First-principles data

ordered Sc<sub>0.75</sub>In<sub>0.25</sub>N [No. 15], -1.5% isotropic strain within the (001) plane; mBJ; calculated E<sub>g</sub> 1.94 eV
Cs<sub>2</sub>CdSnTeSe<sub>3</sub> [No. 8]; PBEsol; calculated E<sub>g</sub> 1.45 eV
Ru<sub>11</sub>Si<sub>5</sub> [No. 221]; HISS (remark: doubtful: the cell isn't fully relaxed); calculated E<sub>g</sub> 0.00 eV
Zr<sub>2</sub>VCu<sub>3</sub> [No. 123]; LDA; calculated E<sub>g</sub> 0.00 eV
VRh<sub>3</sub> [No. 221], +2.4% isotropic strain within the (111) plane; M06-SX; calculated E<sub>g</sub> 0.00 eV
ilmenite-type ZnSnO<sub>3</sub>, sheared by +1.5% between the [11-20] and [0001] axes; r2SCAN; calculated E<sub>g</sub> 2.15 eV; vs experimental value: unstrained ZnSnO3 (R-3): optical gap = 3.7 eV (at an unstated temperature, by optical absorption)
LaYO<sub>3</sub> [No. 148], -1.5% isotropic strain within the (11-20) plane; TPSS; calculated E<sub>g</sub> 4.18 eV
TiSi [No. 65], uniaxial [001] strain of +1%; HSE06; calculated E<sub>g</sub> 0.00 eV; vs experimental value: unstrained TiSi (Pnma): band gap = 0 eV (metallic, no gap)
CaLaY<sub>2</sub>Te<sub>4</sub> [No. 10], uniaxial [001] strain of +0.8%; HSE06; calculated E<sub>g</sub> 0.00 eV
Al<sub>2</sub>NP [No. 160], under 8 GPa; SCAN; calculated E<sub>g</sub> 0.00 eV
C<sub>6</sub>H<sub>6</sub>O<sub>4</sub> [No. 4]; r2SCAN+D3(BJ) (remark: doubtful: the cell isn't fully relaxed); calculated E<sub>g</sub> 3.71 eV
In<sub>6</sub>GaSb<sub>7</sub> [No. 146]; HISS; calculated E<sub>g</sub> 0.76 eV
Ti<sub>2</sub>Co<sub>3</sub>Ir [No. 166], sheared by +3.38% between the [11-20] and [0001] axes; LDA; calculated E<sub>g</sub> 0.00 eV
BaYLiSe3 [P21/m]; AM05; calculated E<sub>g</sub> 1.39 eV
La3Cu3Bi4 [I-43d], +1% uniaxial strain along [110]; HSE06; calculated E<sub>g</sub> 0.52 eV
K<sub>5</sub>CuSb<sub>2</sub> [No. 166]; PBEsol; calculated E<sub>g</sub> 0.88 eV